First-principles data

* litharge-type SnO, under biaxial strain of -1% in the (001) plane: rVV10 perpendicular strain ε_⊥ along the (001) normal 1.004 %
* Al3P2As in Pmm2: PET-MAD-S 1.6 (machine-learned potential) lowest optical phonon frequency at Γ (imaginary shown as negative) 76.76 cm⁻¹
* tetragonal TiO2 in P4_2/nmc: GW (G0W0 from PBEsol) calculated lowest direct band-gap energy E_dir 3.978 eV; vs expt.: TiO2 (anatase, I41/amd): smallest direct gap = 3.98 eV (experiment quoted from earlier work)
* Hf2Ru5N7 in C2/m: r2SCAN meta-GGA ΔH_f -0.2 eV per atom
* Ga2NbSbO8 in Cm: MACE-MPA-0 (machine-learned potential) cell volume per atom 13 Å³/atom
* trigonal Ga3Al3PAs5 in P3m1: GFN1-xTB (tight binding) lowest optical phonon frequency at Γ (imaginary shown as negative) 33.09 cm⁻¹
* Sr4Ir3CrO12 in P-1: r2SCAN meta-GGA total magnetic moment per atom 0.2 μB per atom
* 2H-WSe2 in P6_3/mmc, under biaxial strain of -0.75% in the (0001) plane: DFT (PBE) directionally averaged hole effective mass (harmonic mean) 0.942 mₑ; vs expt.: WSe2 (single layer, P63/mmc): hole mass = 0.54 m_e (monolayer, film, ARPES)
* In8Te4Se3S, atomically thin sheet, biaxial strain ε_∥ = +3%: DFT (PBE) effective mass of electrons 0.19 mₑ
* hexagonal CePtIn in P-62m, under biaxial strain of +0.5% in the (0001) plane: DFT-LDA cell parameter a 7.446 Å, unit cell dimension c 4.008 Å, density ρ 11.65 g/cm3, mean NN distance 2.853 Å, shortest center-to-vertex distance in the Pt coordination polyhedron 2.745 Å, largest Pt–ligand distance in the first coordination shell 3.071 Å; vs expt.: unstrained CePtIn (P-62m): a = 7.653, c = 4.068 Å
* orthorhombic Nb2WMoS8 in Pmm2, under biaxial strain of +2% in the (010) plane: r2SCAN+D3(BJ) cell parameter a 3.325 Å, lattice parameter b 12.12 Å, unit cell dimension c 5.762 Å, density ρ 5.163 g/cm3, mean NN distance 2.430 Å, shortest center-to-vertex distance in the W coordination polyhedron 2.414 Å
* monoclinic ZrWO4 in Pc: DFT (PBE) density of states within about 0.4 eV of the Fermi energy 0.381 states/eV per atom
* monoclinic HfGeSi2O8 in Pm: DFT (PBE) calculated E_gap 1.8 eV
* cubic NbN: r2SCAN meta-GGA mean Fermi velocity ⟨v_F⟩ 8.990 10⁵ m/s
* monoclinic TiTaGeSi3 in C2, under an applied pressure of 3 GPa: PET-OMat-S (machine-learned potential) cell volume per atom 15 Å³/atom
* tetragonal B2S2Te in I4_1md, under an applied pressure of 3 GPa: DFT (PBE) (remark: doubtful) directionally averaged hole effective mass (harmonic mean) 0.443 mₑ
* BiFeO3 in R3m, at 8 GPa: DFT (PBEsol) change in cell volume -7.568 %
* trigonal V4CN3 in P3m1: r2SCAN meta-GGA cell parameter a 3.040 Å, unit cell dimension c 10.80 Å, density ρ 4.950 g/cm3, mean NN distance 1.884 Å, shortest center-to-vertex distance in the N coordination polyhedron 1.863 Å, largest N–ligand distance in the first coordination shell 1.944 Å
* cubic perovskite CsCaCl3, under biaxial strain of +3% in the (110) plane: r2SCAN+rVV10 lowest optical phonon frequency at Γ (imaginary shown as negative) 39.54 cm⁻¹
* triclinic Sn2Si4CGe5 in P1: DFT (PBE) (remark: doubtful: it relaxed to a cell whose proportions differ from the given one's by over 8%) cell volume per atom 22 Å³/atom
* TiCoNiSi6 in P3m1, at 2.5 GPa: RPBE density of states within about 0.2 eV of the Fermi energy 0.256 states/eV per atom
* trigonal Li2ZrN2 in P-3m1, -1.5% axial strain in the [11-20] direction: PET-OMat-S+D3(BJ) (machine-learned potential) elastic strain energy 2.498 meV/atom, axial stress under uniaxial loading (tensile positive) -5.460 GPa
* AlN: DFT (PBEsol) directionally averaged hole effective mass (harmonic mean) 0.679 mₑ, G_VRH 120.3 GPa, VRH Young's modulus 300.8 GPa, elastic constant C11 380.4 GPa, elastic constant C12 135.7 GPa; vs expt.: shear modulus = 127 GPa (typical polycrystalline ceramic, density 3.23 g/cm3), Young's modulus = 308 GPa (ceramic, 298 K, dense), C11 = 419 GPa (wurtzite, ultrasonics), C12 = 149 GPa
* monoclinic LuInO3 in C2/m: DFT (PBE) shortest In–X distance (X any atom) 2.085 Å
* 2H-CuAlO2 in P63/mmc, -3% uniaxial strain along [0001]: DFT (PBEsol) (remark: doubtful) axial stress under uniaxial loading (tensile positive) -16.52 GPa
* orthorhombic TiGeSi in Fdd2, under biaxial strain of -0.8% in the (001) plane: DFT (PBEsol) cell volume per atom 14 Å³/atom
* orthorhombic InB7N8 in Cmm2, under an applied pressure of 2 GPa: rev-vdW-DF2 cell volume per atom 9 Å³/atom
* monoclinic WNbVSi6 in P2: DFT (PBE) cell parameter a 4.671 Å, lattice parameter b 6.487 Å, unit cell dimension c 4.689 Å, density ρ 6.665 g/cm3, mean NN distance 2.518 Å, lattice angle β of the conventional cell 119.5 degrees
* TiSiO4 in Cmmm: PBE+U lowest optical phonon frequency at Γ (imaginary shown as negative) 153.8 cm⁻¹
* rhombohedral ordered In0.5Ga0.5P in R3m, constrained to the InGaAs2 lattice: PBE0 calculated E_gap 1.5 eV; vs expt.: unstrained In0.5Ga0.5P (CuPt-ordered, R3m): band gap = 1.85 eV (298 K, ordered alloy, smallest gap observed)
* NaCl-type LiBr, under an applied pressure of 20 GPa: DFT (PBEsol) cell parameter a 4.843 Å, density ρ 5.077 g/cm3, mean NN distance 2.422 Å, shortest center-to-vertex distance in the Li coordination polyhedron 2.422 Å, largest Li–ligand distance in the first coordination shell 2.422 Å, change in cell volume -28.25 %; vs expt.: LiBr (Fm-3m) at ambient pressure: a = 5.501 Å (300 K); LiBr (rock-salt, Fm-3m) at ambient pressure: density = 3.46 g/cm³
* orthorhombic CoAs in Pnma: DFT (PBE) cell volume per atom 14 Å³/atom; vs expt.: volume = 13.52 Å³/atom (diffraction)